Simulation summary

Calculations on FeMg3O4 in P21/m with r2SCAN+U yield a log moment slope with log volume of -0.01 and a hydrostatic bulk modulus of 157 GPa. In experiments on Mg0.75Fe0.25O (alloy, Fm-3m), the bulk modulus is 160 GPa (300 K, spin-crossover EOS refit).
With r²SCAN, we obtain for GaMn in C2/m a log moment slope with log volume of 0.76 and a hydrostatic bulk modulus of 91.8 GPa.
Calculations on GaFe4Mn in P-1 with r²SCAN yield a log moment slope with log volume of 0.69 and a hydrostatic bulk modulus of 133 GPa.
With r²SCAN, we obtain for hcp dysprosium (remark: 4f moments left out) a log moment slope with log volume of 0.54 and a hydrostatic bulk modulus of 41.6 GPa. Experiment gives it a bulk modulus of 40.5 GPa (CRC handbook value).
Calculations on GaMn2C MAX phase with r²SCAN yield a log moment slope with log volume of 0.70 and a hydrostatic bulk modulus of 164 GPa.
Calculations on AgTi5 in Cmmm with r²SCAN yield a log moment slope with log volume of 1.14 and a hydrostatic bulk modulus of 113 GPa.
Calculations on ZnNbTi6 in P4/mmm with r²SCAN yield a log moment slope with log volume of 4.91 and a hydrostatic bulk modulus of 100 GPa.
With r²SCAN, we obtain for IrRuY in Imma a log moment slope with log volume of 9.17 and a hydrostatic bulk modulus of 193 GPa.
With r²SCAN, we obtain for Ga2Rh4FeCr in P4/mmm a log moment slope with log volume of 0.26 and a hydrostatic bulk modulus of 215 GPa.
With r²SCAN, we obtain for Al2V8Nb in C2/m a log moment slope with log volume of 5.94 and a hydrostatic bulk modulus of 122 GPa.
Calculations on NbSr3O6 in P21/c with r²SCAN yield a log moment slope with log volume of 0.23 and a hydrostatic bulk modulus of 105 GPa.
Calculations on CrPd2Au6 in C2/m with r²SCAN yield a log moment slope with log volume of 0.32 and a hydrostatic bulk modulus of 154 GPa.
With r2SCAN+U+rVV10, we obtain for Ni(HSeO3)2·4H2O in C2/c a log moment slope with log volume of -0.02 and a hydrostatic bulk modulus of 32.9 GPa.
Calculations on Fe2Pt in C2/m with r²SCAN yield a log moment slope with log volume of 0.40 and a hydrostatic bulk modulus of 197 GPa.
Calculations on Pd13Fe3 in Amm2 with r²SCAN yield a log moment slope with log volume of 0.11 and a hydrostatic bulk modulus of 182 GPa.
Calculations on Cr2As in P4/nmm with r²SCAN yield a log moment slope with log volume of 0.81 and a hydrostatic bulk modulus of 82.3 GPa.
With r²SCAN, we obtain for V3GaFeSe8 in R3m a log moment slope with log volume of 0.66 and a hydrostatic bulk modulus of 57.8 GPa.
With r²SCAN, we obtain for Fe5NiRh2 in I4/mmm a log moment slope with log volume of 0.39 and a hydrostatic bulk modulus of 198 GPa.
Calculations on PtRhO4 in P2/m with r²SCAN yield a log moment slope with log volume of 0.09 and a hydrostatic bulk modulus of 223 GPa.
Calculations on AlRh5Ti4 in P4/mmm with r²SCAN yield a log moment slope with log volume of 7.14 and a hydrostatic bulk modulus of 205 GPa.
With r²SCAN, we obtain for Co4La5 in C2/m a log moment slope with log volume of 0.95 and a hydrostatic bulk modulus of 29.6 GPa.
With r²SCAN, we obtain for Fe2Mn in Cmcm a log moment slope with log volume of 0.48 and a hydrostatic bulk modulus of 129 GPa.
Calculations on WGd3B7 in Cmcm with r²SCAN yield a log moment slope with log volume of 0.03 and a hydrostatic bulk modulus of 168 GPa.
Calculations on Ni9FeMn2 in P4/mmm with r²SCAN yield a log moment slope with log volume of 0.53 and a hydrostatic bulk modulus of 196 GPa.
Calculations on Ir12NiMn3 in P4/mmm with r²SCAN yield a log moment slope with log volume of 1.43 and a hydrostatic bulk modulus of 291 GPa.
With r²SCAN, we obtain for HfMo2Fe9 in R-3m a log moment slope with log volume of 0.95 and a hydrostatic bulk modulus of 180 GPa.
Calculations on Mn2ZrC2 in P-3m1 with r²SCAN yield a log moment slope with log volume of 1.60 and a hydrostatic bulk modulus of 228 GPa.
Calculations on Ba3Rh2ZrO9 in P63/mmc with r²SCAN yield a log moment slope with log volume of 0.09 and a hydrostatic bulk modulus of 141 GPa.
Calculations on ZrMnAs in P-62m with r²SCAN yield a log moment slope with log volume of 0.92 and a hydrostatic bulk modulus of 127 GPa.
Calculations on Cu5Li2Si4O14 in P-1 with r²SCAN yield a log moment slope with log volume of 0.08 and a hydrostatic bulk modulus of 63.2 GPa.
With r²SCAN, we obtain for GaInSr4 in P-1 a log moment slope with log volume of 0.63 and a hydrostatic bulk modulus of 18.7 GPa.
Calculations on CrAlGe in Fdd2 with r²SCAN yield a log moment slope with log volume of 1.73 and a hydrostatic bulk modulus of 83.4 GPa.